Calculated properties

Within revTPSS, Rb2CdSe2O6 (R-3m) is found to have a ΔHf of -1.26 eV/atom.

Within DFT (LDA), NbWO4 (Cmmm) (remark: doubtful: it includes the strain energy of another functional's geometry) is found to have a ΔHf of -2.73 eV/atom.

Ni3Pd3Rb4S8 (No. 5) was studied in DFT-PBE, where its ΔHf equals -0.75 eV/atom.

Within revPBE, Cd3MnO4 (No. 123) is found to have a ΔHf of -1.05 eV/atom.

HfS2Se2Ti (No. 156) was studied in PBE+D3(BJ), where its ΔHf equals -1.37 eV/atom.

Hf3NbO8 (No. 121) was studied in DFT-PBE, where its ΔHf equals -3.11 eV/atom.

Within RPBE, an isolated sheet of SbTe4V (remark: doubtful: it includes the strain energy of another functional's geometry) is found to have a ΔHf of -0.18 eV/atom.

KBi2 (Fd-3m) was studied in r²SCAN+rVV10, where its ΔHf equals -0.33 eV/atom.

Within PBE+U, MnO4Rb4 (No. 2) is found to have a ΔHf of -1.65 eV/atom.

Within DFT-PBE, CdMn2Te4Zn (No. 8) (remark: doubtful: it includes the strain energy of another functional's geometry) is found to have a ΔHf of -0.33 eV/atom.

Pt2Sb3 (P63/mmc) was studied in SevenNet-0 (machine-learned potential), where its ΔHf equals -0.41 eV/atom.

Within DFT-PBEsol, GeMn2MoO7 (No. 8) is found to have a ΔHf of -1.72 eV/atom.

Within PET-OMat-S (machine-learned potential), BCGa3Pt3 (No. 38) is found to have a ΔHf of 0.33 eV/atom.

Mg2Cd3Te5 (Imm2) was studied in DFT-PBEsol, where its ΔHf equals -0.55 eV/atom.

AlBa2O6Ta (No. 225) (starting from the Fm-3m structure) was studied in r²SCAN+D3(BJ), where its ΔHf equals -3.35 eV/atom.

Experimentally, Co2Si (Pnma) has a formation enthalpy of -27.6 kcal/mol, or -0.399 eV/atom (298 K, listed as formation energy). Within DFT-PBE, Co2Si (No. 62) (in the ferromagnetic phase) (remark: doubtful) is found to have a ΔHf of -0.45 eV/atom.

Within DFT-PBE, wolframite-type O4ScTa is found to have a ΔHf of -3.20 eV/atom.

Within DFT-PBEsol, CN3Zr4 (No. 221) is found to have a ΔHf of -1.74 eV/atom.

MnO6RbV (No. 74) was studied in DFT (LDA), where its ΔHf equals -1.99 eV/atom.

Within SevenNet-l3i5 (machine-learned potential), Cl6CsRbSn (No. 216) is found to have a ΔHf of -1.54 eV/atom.

PdPtS2Te2 (No. 6) was studied in rev-vdW-DF2, where its ΔHf equals -0.36 eV/atom.

As measured, O2Ti (rutile, P42/mnm) has a formation enthalpy of -945 kJ/mol, or -3.26 eV/atom (298 K). Within DFT-PBEsol, fluorite O2Ti is found to have a ΔHf of -2.90 eV/atom.

Within AM05, AuSb2Si2 (No. 15) (remark: doubtful: it includes the strain energy of another functional's geometry) is found to have a ΔHf of 0.12 eV/atom.

Within DFT-PBE, Al2BiLaO6 (No. 155) (remark: doubtful: it includes the strain energy of another functional's geometry) is found to have a ΔHf of -2.71 eV/atom.

Within rVV10, Hf2ZrVSe8 (P-3m1) is found to have a ΔHf of -1.10 eV/atom.

Mg4As2S (P-6m2) (P-6m2 order with 50% unlike pairs) was studied in PW91, where its ΔHf equals -0.60 eV/atom.

AuHgSn8 (No. 21) was studied in DFT-PBE, where its ΔHf equals 0.00 eV/atom.

HfN2Zr (No. 187) was studied in DFT-PBEsol, where its ΔHf equals -1.94 eV/atom.

Within MACE-MPA-0 (machine-learned potential), Co3Ge2SiTi3 (No. 190) is found to have a ΔHf of -0.67 eV/atom.

Within DFT-PBE, B2MnTa2 (No. 127) is found to have a ΔHf of -0.69 eV/atom.

Experiment gives Pd3Ti (P63/mmc) a formation enthalpy of -260 kJ/mol, or -0.674 eV per atom. L12 Pd3Ti was studied in DFT-PBEsol, where its ΔHf equals -0.67 eV/atom.

BiFe2O6Ti (No. 146) was studied in DFT-r2SCAN (remark: not the ground state; doubtful: it includes the strain energy of another functional's geometry), where its ΔHf equals -1.96 eV/atom.